According to PET-OMat-S (machine-learned potential), CuMn3N [R-3m] (remark: not the ground state) has an atomic volume of 11 Å3/atom.

According to rev-vdW-DF2, the ScInSe3(11-20) surface [P63/mmc] (8.6 Å thick) (remark: doubtful: it includes the strain energy of another functional's geometry) has a surface energy γ of 0.4 J m⁻².

According to PBE0@PBE, the ZnMgO2(11-20) surface [R3m] (4.9 Å thick) has a theoretical Eg^dir of 4.694 eV. In experiments on ZnMgO2 (alloy, P63mc), the band gap is 4.5 eV (film).

At the r2SCAN level, the (100) surface of Cu3Se2 [P-421m] (6.2 Å film) (remark: doubtful: it includes the strain energy of another functional's geometry) shows a surface energy γ of 1.1 J m⁻².

At the r2SCAN level, the C54 TiSi2(100) surface (3.6 Å thick) (remark: doubtful: it includes the strain energy of another functional's geometry) shows a surface energy γ of 2.0 J m⁻².

According to LDA, the ferroelectric TaLiO3(11-20) surface (10.2 Å thick) has an ionization potential of 7.2 eV.

At the LDA level, Au4Ti [I4/m] shows a unit-cell edge length a of 6.418 Å, a cell parameter along the c axis of 3.928 Å, a density of 17.15 g/cc, an average nearest-neighbour interatomic distance of 2.771 Å and a separation of the closest pair of atoms of 2.762 Å. In the lab, it shows a = 6.46, c = 3.976 Å (X-ray diffraction).

According to PBEsol, neutral boron at an interstitial site (B_i) in L12 InMg3 [Pm-3m] (32 atoms/cell) has a density of states within about 0.4 eV of the Fermi energy of 0.385 states/eV per atom.